DFT results

Hf2VC3 (space group P-3m1, trigonal) was studied in SevenNet-l3i5 (machine-learned potential), where its formation energy equals -0.77 eV per atom.
Within PET-OMAD-S (machine-learned potential), MgHg2N2 (space group P-3m1, trigonal) (remark: without LO-TO splitting) is found to have a highest zone-center phonon frequency of 399 cm⁻¹.
Within GGA-PBE, CdZrCSe (space group P3m1) (+1% uniaxial strain along [0001]) is found to have a mean transverse strain of -0.162 %.
YAl2BN4 (space group Pm) was studied in GGA-PBE, where its mean electron effective mass equals 0.28 electron masses.
Within GGA-PBEsol, B2 YZn (space group Pm-3m, cubic) (+2% isotropic strain within the (111) plane) is found to have a lattice constant a of 3.555 Å, a density of 5.706 g/cm³, a mean distance to the nearest neighbour of 3.017 Å, a shortest distance from Zn to its first shell of neighbours of 3.017 Å, a longest distance from Zn to its first shell of neighbours of 3.099 Å and a strain normal to the (111) plane of -1.028 %. In experiments on unstrained YZn (Pm-3m), a = 3.56 Å (diffraction).
Within r2SCAN+rVV10, In2NSb (space group P-4m2, tetragonal) (remark: doubtful: it includes the strain energy of another functional's geometry) is found to have a formation energy of 0.17 eV per atom.
Within DFT-LDA, ReSSe (space group P-6m2, hexagonal) is found to have a density of states within about 0.2 eV of the Fermi level of 0.866 states/eV per atom.
Within vdW-DF-cx, LuIn3 (space group Pm-3m, cubic) (keeping the LaIn3 lattice) (remark: doubtful) is found to have a density of states within about 0.2 eV of the Fermi level of 0.409 states/eV per atom and a mean Fermi velocity of 8.121 10⁵ m/s.
LiH (space group Fm-3m) (+5.4% shear strain between [110] and [001]) was studied in GW (G₀W₀@PBE), where its theoretical band gap equals 4.81 eV.
Within MACE-MPA-0 (machine-learned potential), Ca2ScTaO6 (space group Pmm2, orthorhombic) is found to have a bulk modulus of 103 GPa.
An ultrathin sheet of ordered SnS1.25Se0.75 (uniaxial strain of -0.5% in the sheet plane, transverse to the shortest primitive vector) was studied in PW91 (remark: doubtful), where its electron affinity equals 5.11 eV.
Within GGA-PBEsol, InAlN2 (space group Cm) (remark: without LO-TO splitting) is found to have a highest zone-center phonon frequency of 753 cm⁻¹.